rhombohedral FeF3: calculated and measured properties

Cohesive energy
- calculated, r2SCAN+rVV10: 4.54 eV/atom
- calculated, DFT (PBE): 4.29 eV/atom
- calculated, r2SCAN meta-GGA: 4.45 eV/atom
- experiment: 4.25 eV per atom (heats of formation)

Bulk modulus
- calculated, r2SCAN+U+rVV10: 33.6 GPa
- calculated, r2SCAN+rVV10: 32 GPa
- calculated, r2SCAN meta-GGA: 24 GPa
- calculated, r2SCAN+U: 24.8 GPa
- experiment: 14 GPa (time-of-flight neutron powder diffraction to 8.28 GPa)
- experiment: 12 GPa (powder, high-pressure energy-dispersive X-ray diffraction)

Curie-Weiss temperature
- calculated, r2SCAN+U fit to orders: -566 K
- calculated, r2SCAN+U: -566 K
- experiment: -610 K (crystalline)

Volume
- calculated, r2SCAN+rVV10: 12.05 Å³/atom
- calculated, r2SCAN+U+rVV10: 12.09 Å³/atom
- calculated, PBEsol+U: 12.11 Å³/atom
- calculated, r2SCANh: 12.77 Å³/atom
- calculated, DFT-LDA: 11.33 Å³/atom
- calculated, DFT (PBE): 14.27 Å³/atom
- calculated, MACE-MPA-0 (machine-learned potential): 14.68 Å³/atom
- calculated, HSE06 hybrid DFT: 13.94 Å³/atom
- calculated, PET-OMat-S (machine-learned potential): 13.7 Å³/atom
- calculated, SevenNet-l3i5 (machine-learned potential): 13.97 Å³/atom
- calculated, PBE+U: 14.21 Å³/atom
- calculated, DFT (PBEsol): 12.97 Å³/atom
- calculated, r2SCAN+U: 12.81 Å³/atom
- calculated, r2SCAN meta-GGA: 12.82 Å³/atom
- experiment: 12.98 Å³/atom (diffraction)

Lattice constant a
- calculated, DFT (PBEsol): 5.174 Å
- experiment: 5.203 Å (295 K, time-of-flight neutron powder diffraction)
- experiment: 5.205 Å (VF3 type)
- experiment: 5.2 Å (D0_12)

Lattice constant c
- calculated, DFT (PBE): 13.48 Å
- calculated, DFT (PBEsol): 13.42 Å
- experiment: 13.323 Å (D0_12)
- experiment: 13.331 Å (VF3 type)

Density
- calculated, PBE+U: 3.3 g/cm³
- calculated, r2SCAN+rVV10: 3.88 g/cm³
- calculated, r2SCAN meta-GGA: 3.65 g/cm³
- calculated, r2SCAN+U: 3.66 g/cm³
- calculated, r2SCAN+U+rVV10: 3.87 g/cm³
- calculated, DFT (PBE): 3.28 g/cm³
- calculated, HSE06 hybrid DFT: 3.36 g/cm³
- calculated, DFT (PBEsol): 3.577 g/cm³
- calculated, r2SCANh: 3.67 g/cm³
- experiment: 3.52 g/cm³ (293 K)
- experiment: 3.5 g/cm³

Formation energy
- calculated, r2SCAN+rVV10: -2.641 eV/atom
- calculated, r2SCAN meta-GGA: -2.622 eV/atom
- calculated, HSE06 hybrid DFT: -2.695 eV/atom
- calculated, DFT (PBE): -2.194 eV/atom
- calculated, r2SCANh: -2.775 eV/atom
- calculated, PBE+U: -2.653 eV/atom
- calculated, r2SCAN+U+rVV10: -2.635 eV/atom
- calculated, r2SCAN+U: -2.638 eV/atom
- experiment: -1042 kJ/mol, or -2.7 eV/atom (formation enthalpy, 298 K)
- experiment: -1041.8 kJ/mol, or -2.6994 eV/atom (formation enthalpy, D0_12, 298 K)
- experiment: -1042.3 kJ/mol, or -2.7007 eV/atom (formation enthalpy, 298 K)

Néel temperature
- calculated, r2SCAN+U: 376 K
- calculated, r2SCAN+U fit to orders, Monte Carlo: 376 K
- experiment: 363 K (FeF3 type)